Computed values

PtPd2Cu [Cmcm], (001) surface, 7.6 Å film
functional: hybrid DFT (HSE06)
calculated band gap: 0.0 eV

BeZnSe₂, (010) thin film, ~8 Å thick ({110} of the parent cubic lattice)
functional: hybrid DFT (HSE06)
calculated band gap: 3.5 eV

AgAsO₃ [R-3], (10-11)-oriented surface, 12.4 Å slab
functional: HISS
calculated band gap: 3.4 eV

Rh₃Al₄ [R-3m], (0001)-oriented surface, 13.4 Å slab
functional: HISS
calculated band gap: 0.0 eV

SnFBr [P2₁/m], atomically thin sheet, 1-layer
functional: HSEsol
calculated band gap: 3.8 eV

In4SbTe3 [I4/mmm], (100) surface, 12.3 Å film
functional: hybrid DFT (HSE06)
calculated band gap: 0.0 eV

Pb₂Sn₄S₃Se₃ [P2/m], (110)-oriented surface, 10.8 Å slab
functional: vdW-DF2
calculated band gap: 0.5 eV

Nb2Pd4InGa [Pmmm]
functional: DFT-PBEsol
calculated band gap: 0.0 eV

PdPtNi3GeSi3 [Pm]
functional: optB88-vdW
calculated band gap: 0.0 eV

BaY₃Ru [Pmma], (001)-oriented surface, 6.6 Å slab
functional: hybrid DFT (HSE06)
calculated band gap: 0.0 eV

Ti₆CO₂ [Pnnm], (001)-oriented surface, 4.4 Å slab
functional: hybrid DFT (HSE06)
calculated band gap: 0.0 eV

Sc5Co4Sn [P4/mmm], (110) surface, 6.5 Å film
functional: hybrid DFT (HSE06)
calculated band gap: 0.0 eV

MgPbSe₂ [R3m]
functional: DFT (r2SCAN)
calculated band gap: 0.8 eV

AgBi₂S₃F [P2₁/m]
functional: hybrid DFT (HSE06)
remark: doubtful: it relaxed to a cell whose proportions differ from the given one's by over 8%
calculated band gap: 1.7 eV

Hf3TiIn [Cmcm], (001) surface, 8.7 Å film
functional: HISS
calculated band gap: 0.0 eV

Li2TlAlSe4 [C2]
functional: DFT (r2SCAN)
calculated band gap: 2.0 eV

Zr2TiS3Se3 [Cm]
functional: HSE06+D3
calculated band gap: 0.8 eV

Ba₃Mg₂In₇ [R-3m]
functional: hybrid DFT (HSE06)
calculated band gap: 0.0 eV

RhSn₄ [I4₁/acd], (110)-oriented surface, 4.4 Å slab
functional: r2SCAN+D3(BJ)-ATM
calculated band gap: 0.0 eV

LaIr₂Ge₂ [P4/nmm], (100)-oriented surface, 4.3 Å slab
functional: DFT (LDA)
calculated band gap: 0.0 eV
experiment: bulk LaIr2Ge2 (P4/nmm): band gap = 0 eV (a metal, no gap)

VCr₃ [Cmcm], (001)-oriented surface, 8.1 Å slab
functional: hybrid DFT (HSE06)
calculated band gap: 0.0 eV

Zr₃Pt₃ZnAl₂ [Amm2], (010)-oriented surface, 12.2 Å slab
functional: HSEsol+SOC
calculated band gap: 0.0 eV

LiPoO2Br [P21/m], (010) surface, 8.2 Å film
functional: HSEsol
calculated band gap: 3.7 eV

Zr₃Mn₃Ir₃SiGe₂ [Imm2]
functional: hybrid DFT (HSE06)
calculated band gap: 1.6 eV